Calculated properties

With EAM (force field), we obtain for AlCu₂Ni (Cmmm, #65) (-1.5% isotropic strain within the (010) plane) (remark: doubtful: it relaxed to a cell whose proportions differ from the given one's by over 8%) a cell volume per atom of 12.7 Å³ per atom.
With SevenNet-0 (machine-learned potential), we obtain for ordered Sn₀.₂₅Ge₀.₅Si₀.₂₅O₂ (C2, #5) a cell volume per atom of 16.4 Å³ per atom.
With SevenNet-0 (machine-learned potential), we obtain for NiCoFe₂B₂ (Cm, #8) a cell volume per atom of 8.9 Å³ per atom.
With r²SCAN, we obtain for Mo₂ZrN₃ (Immm, #71) a cell volume per atom of 10.9 Å³ per atom.
With MACE-MPA-0 (machine-learned potential), we obtain for GaIn₄N₃As₂ (R3m, #160) a cell volume per atom of 19.9 Å³ per atom.
With PET-OMAD-S (machine-learned potential), we obtain for NaBiS₂ (sodium bismuth disulfide) (R3̄m, #166) (-0.5% isotropic strain within the (0001) plane) a cell volume per atom of 23.3 Å³ per atom.
With MACE-MPA-0 (machine-learned potential), we obtain for Mn₂CsP₂ (I4/mmm, #139) a cell volume per atom of 21.5 Å³ per atom. Experiment gives it a volume of 23.87 Å³/atom (diffraction).
With PET-OMAD-S (machine-learned potential), we obtain for InBPAs (P3m1) a cell volume per atom of 17.9 Å³ per atom.
With PBEsol+D3(BJ), we obtain for trigonal Se (P3221) (+0.8% biaxial strain in the (10-10) plane) a cell volume per atom of 22.4 Å³ per atom. In the lab, unstrained Se (P3221) shows a volume of 27.10 Å³/atom (diffraction).
With PET-OMat-S (machine-learned potential), we obtain for Au₆Tl₄S₅ (P31m, #157) a cell volume per atom of 29.4 Å³ per atom.
With r²SCAN, we obtain for WIrO₅ (Amm2, #38) (-1% [010] uniaxial strain) a cell volume per atom of 12.9 Å³ per atom.
Calculations on TlNaO₂ (R3̄m, #166) with r2SCAN+rVV10 yield a cell volume per atom of 13.2 Å³ per atom.